Simulation summary

When orthorhombic CdZn3S2Te2 [Cmm2] (+0.5% uniaxial strain parallel to [001]) is calculated with DFT-PBE, the calculated smallest direct gap is 0.617 eV.

When Al3P2As [I-4m2] is calculated with PET-OMAD-S (machine-learned potential), the average volume per atom is 21.2 A^3/atom.

When trigonal CdCu3S2Se2 [P3m1] is calculated with DFT-PBE, the average volume per atom is 21.3 A^3/atom.

When AlCu [R-3m] (-1.2% uniaxial strain along [0001]) is calculated with PW91, the average volume per atom is 13.6 A^3/atom. As measured, unstrained AlCu (C2/m) has a volume of 14.03 Å³/atom (diffraction).

We ran RPBE on rhombohedral sodium yttrium sulfide (NaYS2) [R-3m] and found that its calculated smallest direct gap is 3.228 eV.

When hexagonal Co7Si4 [P-6m2] (moments aligned ferromagnetically) is calculated with DFT (r2SCAN), the magnetic moment is 0.52 μB/atom.

We ran PBE+D3(BJ) on monoclinic Li2H2OSe [Pm] and found that its CBM effective mass is 0.39 m_e.

When monoclinic RuMn3N [C2] is calculated with DFT-PBEsol (remark: not the ground state; doubtful), the density of states within about 0.2 eV of the Fermi energy is 1.046 states/eV per atom, the spin polarization ratio near the Fermi energy is 10.87 % and the maximum local spin moment is 2.351 Bohr magnetons.